Computed values

At the PET-OMat-S (machine-learned potential) level, Ti2Rh4NiPd (space group Cmmm) shows a cell volume per atom of 14.0 Å³ per atom.
At the r²SCAN+D3(BJ) level, CdBiI (space group P21/m) shows a cell volume per atom of 36.0 Å³ per atom.
According to r²SCAN+D4, CB4Cl6O (space group R3m) (at 0.5 GPa) has a cell volume per atom of 20.5 Å³ per atom. In experiments on CB4Cl6O (R3m) at ambient pressure, the volume is 22.69 Å³/atom (292 K, diffraction).
According to PET-OMAD-S (machine-learned potential), Al2Ga2N7Sc3 (space group R3m) has a cell volume per atom of 9.8 Å³ per atom.
According to r²SCAN, Cd4Hg2S3Se3 (space group P3m1) has a cell volume per atom of 27.4 Å³ per atom.
At the HSE06+D3 level, C4H4N8O2 (space group P2_1/c) shows a cell volume per atom of 10.1 Å³ per atom. In the lab, it shows a volume of 10.03 Å³/atom (153 K, diffraction).
According to PBE+U, Eu3Fe4Ge4 (space group Immm) has a cell volume per atom of 19.4 Å³ per atom.
At the r²SCAN level, Al2Cu4Y3 (space group C2/m) shows a cell volume per atom of 19.0 Å³ per atom.
According to PBEsol, MoTa6W (space group Cmmm) has a cell volume per atom of 17.0 Å³ per atom.
At the PET-OMat-S (machine-learned potential) level, NOV6 (space group R-3) shows a cell volume per atom of 13.4 Å³ per atom.
According to BEEF-vdW, Ga2HfMg2Rh2Zr (space group P-4m2) (P-4m2 ordering, 67% unlike pairs) has a cell volume per atom of 17.6 Å³ per atom.
According to LDA, Al2C6Cl10N2S4 (space group P-1) has a cell volume per atom of 20.0 Å³ per atom. When it is measured, the volume is 22.63 Å³/atom (293 K, diffraction).
According to MACE-MPA-0 (machine-learned potential), W2RuAg (space group Pmm2) (at 4 GPa) has a cell volume per atom of 15.3 Å³ per atom.
According to MACE-MPA-0 (machine-learned potential), PbCrF6 (space group R-3m) has a cell volume per atom of 13.7 Å³ per atom.
At the HSE06 level, magnesium indium selenide (space group P-42m) shows a cell volume per atom of 28.8 Å³ per atom.
According to HSE06, Mg4LaAl3 (space group P4/mmm) (-1% biaxial strain in the (100) plane) has a cell volume per atom of 23.8 Å³ per atom.
At the r²SCAN level, Re3S4Te4Zr (space group R3m) shows a cell volume per atom of 23.4 Å³ per atom.
At the r²SCAN level, Au5BaZn (space group I-4m2) shows a cell volume per atom of 20.6 Å³ per atom.
According to r²SCAN, Ge4SPoTe2 (space group Fmm2) (+2.4% biaxial strain in the (001) plane) has a cell volume per atom of 28.1 Å³ per atom.
According to HISS, beta1-potassium hexafluorouranate(IV) has a cell volume per atom of 15.5 Å³ per atom. Experiment gives K2UF6 (P-62m) a volume of 15.49 Å³/atom (diffraction).
At the HSE06 level, MgAgCl3 (space group R-3) shows a cell volume per atom of 22.7 Å³ per atom.
At the SevenNet-l3i5 (machine-learned potential) level, CoRuTa2 (space group P4/mmm) (pressurized to 4 GPa) shows a cell volume per atom of 14.9 Å³ per atom.
According to PBEsol, CaO4Si4 (space group I4_1/amd) has a cell volume per atom of 20.9 Å³ per atom.
According to HSE12s, Mn4Pt3 (space group R3) (pressurized to 5 GPa) (remark: not the ground state; doubtful) has a cell volume per atom of 15.8 Å³ per atom.